| Crystal | Symmetry | System | Functional | Remark | Cell volume per atom [Å^3/atom] | experimental value |
|---|---|---|---|---|---|---|
| TlAgSe | P4/nmm, #129 | - | HSE06 hybrid DFT | - | 26.8 | TlAgSe (Pnma): volume = 25.11 Å³/atom (diffraction) |
| TaNbO2I4 | Cm | - | HSE06+D3 | - | 27.4 | - |
| SiBr2Cl | C2/m | at 2 GPa | MACE-MPA-0+D3(BJ) (machine-learned potential) | - | 29.8 | - |
| LaAlSe$_2$ | P2$_1$/m, #11 | - | r2SCAN meta-GGA | - | 24.5 | - |
| ZrCuGa5 | P4/mmm | - | DFT (PBEsol) | - | 16.5 | - |
| Rb$_2$SnZn$_2$Te$_4$ | C2/m, #12 | - | HISS | - | 34.5 | - |
| Ba$_2$FeTaO$_6$ | Fm$\bar{3}$m, #225 | - | CHGNet 0.3.0 (machine-learned potential) | not the ground state | 13.8 | - |
| Ti6WMoC4 | R3m | - | SevenNet-l3i5 (machine-learned potential) | - | 12.9 | - |
| wurtzite AlAs | P6$_3$mc, #186 | ε_[0001] = +2.4%, uniaxial | GFN1-xTB (tight binding) | - | 22.0 | unstrained AlAs (F-43m): volume = 22.67 Å³/atom (diffraction) |
| CaF2-type CoSi$_2$ | - | biaxial ε$_∥$ = +1%, (111) plane | DFT-LDA | - | 12.5 | unstrained CoSi2 (Fm-3m): volume = 12.87 Å³/atom (diffraction) |
| CdZn4SSe4 | I-4m2 | - | r2SCAN meta-GGA | - | 23.2 | - |
| CsCo$_2$P$_2$ | I4/mmm, #139 | ε_[001] = +0.8%, uniaxial | DFT (PBEsol) | - | 19.0 | - |
| ordered MgSi$_{0.75}$Ge$_{0.25}$N$_2$ | P1, #1 | ε_[010] = +1.2%, uniaxial | PET-OMAD-S+D3(BJ) (machine-learned potential) | - | 10.8 | - |
| Pd$_2$AgSn | P4/mmm, #123 | - | DFT-LDA | - | 16.0 | - |
| Co$_3$NiMn$_4$ | Im$\bar{3}$m, #229 | - | DFT (PBEsol) | - | 11.3 | - |
| PtPdPb$_4$ | P4/mmm, #123 | - | PET-OMAD-S (machine-learned potential) | - | 25.1 | - |
| Ta3Pt4Cu | Pmmm | - | PET-MAD-S 1.6 (machine-learned potential) | - | 15.6 | - |
| CdHg3S3Te | Pmn21 | - | HSEsol | - | 27.0 | - |
| ZrRhBi | F$\bar{4}$3m, #216 | - | DFT (PBEsol) | - | 21.4 | - |
| CaAg$_3$Ga$_2$ | Cmmm, #65 | biaxial ε$_∥$ = -2%, (001) plane | rev-vdW-DF2 | - | 19.3 | - |
| HfPt$_4$ | I4/m, #87 | - | SevenNet-l3i5 (machine-learned potential) | - | 16.3 | - |
| TaNbRu$_3$Co$_3$ | P4mm, #99 | - | HSE06 hybrid DFT | - | 13.0 | - |
| SnRuGe | F$\bar{4}$3m, #216 | - | DFT (PBEsol) | - | 19.0 | - |
| MgZn5S4Se2 | P3m1 | - | r2SCAN meta-GGA | - | 21.1 | - |
| Cs$_2$LiAlCl$_6$ | Fm$\bar{3}$m, #225 | at p = 1.5 GPa | r2SCAN meta-GGA | - | 24.4 | - |
| HfSnO4 | Cmmm | at 5 GPa | DFT-LDA | - | 11.7 | - |
| CsCaBr$_3$ | P4/mbm, #127 | - | r2SCAN meta-GGA | - | 37.0 | - |
| Ni$_4$Zn$_3$Al | I4/mmm, #139 | - | vdW-DF3-opt2 | - | 11.7 | - |
| TaSi$_2$ | Cmcm, #63 | - | DFT-LDA | - | 14.6 | TaSi2 (P6422): volume = 14.47 Å³/atom (diffraction) |
| ordered Sc$_{0.5}$Al$_{0.5}$N | R$\bar{3}$m, #166 | - | vdW-DF-cx | - | 9.9 | - |
| Au$_2$ZnSnS$_3$Te | Cm, #8 | - | BEEF-vdW | - | 26.7 | - |
| HfTaIn$_4$ | P4/mmm, #123 | - | BEEF-vdW | - | 23.2 | - |